At the r2SCAN+U level, KCuCoF7 in Imma shows an energy of formation of -2.18 eV per atom.
According to r2SCAN, tetragonal F₁₀I₅K₃Na₁₂ in P4/mmm has a volume of 21.1 Å³ per atom.
At the r2SCAN level, rhombohedral rhodium hexafluoride in R3̄ shows a net moment of 0.00 μB per atom.
According to r2SCAN, Ti7N3 in R3m has a density of 4.86 g/cm³, a cohesive energy of 5.97 eV/atom and a states at Fermi level of 0.80 per eV per atom.
At the r2SCAN+rVV10 level, monoclinic IIrTe₂ in P2₁/c shows a net moment of 0.00 μB per atom.
At the r2SCAN+rVV10 level, tetragonal potassium hexachlorotantalate(IV) in I4/mmm shows a largest atomic moment of 0.53 μB, a magnetisation of 0.00 T and a lead of parallel spins over the best other order of -8 meV per magnetic atom.
According to r2SCAN+rVV10, monoclinic O₄RbTl₂V in P2₁/m has an energy of formation of -1.92 eV per atom.
According to r2SCAN, hexagonal La₃Pt₃Th₄ in P6₃mc has an energy of formation of -0.80 eV per atom.
At the r2SCAN level, orthorhombic Ba₂CuF₆ in Cmce shows a theoretical least direct gap of 1.47 eV.
According to PBE, La3Y3ScPd3 in P63mc has a largest atomic moment of 0.10 μB, a magnetisation of 0.03 T, a size of the spin polarisation at Fermi level of 4 % and a lead of parallel spins over the best other order of 3 meV per magnetic atom.
At the r2SCAN level, hexagonal AgGa₃Ir₂Th₃ in P6̄2m shows a volume of 21.2 Å³ per atom.
At the r2SCAN+rVV10 level, rhombohedral C₂KO₆Tl in R3̄ shows a theoretical least direct gap of 3.16 eV.
According to r2SCAN, orthorhombic Co₄LaMg₂Y in Pmm2 has a volume of 19.1 Å³ per atom.
According to r2SCAN, tetragonal O₈ScTaZr₂ in I4̄2m has an energy of formation of -3.56 eV per atom.
According to r2SCAN, cubic AgLaLiMg in F4̄3m has a volume of 23.8 Å³ per atom.
According to r2SCAN+D4, monoclinic ClH₆ISi₂ in Cm has an energy of formation of -0.25 eV per atom.
According to rev-vdW-DF2, Cs2AgAuBr6 in I4/mmm has a net moment of 0.00 μB per atom.
According to r2SCAN+U, Sr2MnNbO6 in I4/m has a largest atomic moment of 3.30 μB, a magnetisation of 0.00 T and a lead of parallel spins over the best other order of -7 meV per magnetic atom.
According to r2SCAN+rVV10, monoclinic arsenic selenide in C2/m has a net moment of 0.00 μB per atom.
At the r2SCAN level, orthorhombic Ni₃Si₆Y₂ in Cmmm shows an energy of formation of -0.75 eV per atom.
At the PBE level, orthorhombic K₂P₂Pd in Immm shows a volume of 22.8 Å³ per atom. In experiments on K2P2Pd (Cmcm), the volume is 26.05 Å³/atom (diffraction).
At the r2SCAN level, tetragonal CdNaS₄Sb in I4̄ shows a net moment of 0.00 μB per atom.
At the HSE06 level, tetragonal dipotassium oxide in I4/m shows a theoretical band gap of 1.12 eV.
At the r2SCAN level, Cs3Ag2O4 in Cmcm shows a theoretical least direct gap of 0.88 eV.
At the r2SCAN+rVV10 level, monoclinic CsGaTe₂ in C2/c shows an energy of formation of -0.87 eV per atom.
According to r2SCAN+rVV10, monoclinic Au₂KP₂Sb in C2/c has a shear modulus of 18 GPa and a Young's modulus of 48 GPa.
According to r2SCAN+U with independent particles and HSE06's gap, at 589 nm, MnTi(BO3)2 in R-3 (gap: HSE06, wavelength: 589, thickness: 500) has a refractive index at 589 nm, if that lies below the direct gap of 2.10 and a birefringence at 589 nm, if that lies below the direct gap of 0.067.
According to r2SCAN, monoclinic Li₂O₅TiV₂ in C2/m has a net moment of 0.00 μB per atom.
According to r2SCAN, tetragonal In₈La₂Rh in P4/mmm (NSP calculation) has an energy of formation of -0.59 eV per atom.
According to RPBE against the same mixture, tetragonal SbSiZr in P4/nmm (compare: mixture) has an energy in RPBE above the mixture of its competing phases of 48 meV per atom.
At the r2SCAN level, orthorhombic sodium tetrahydrogallate in Cmcm shows a shear modulus of 8 GPa and a Young's modulus of 19 GPa.
According to r2SCAN, NaSrTc2O6 in I-42m has a volume of 11.8 Å³ per atom.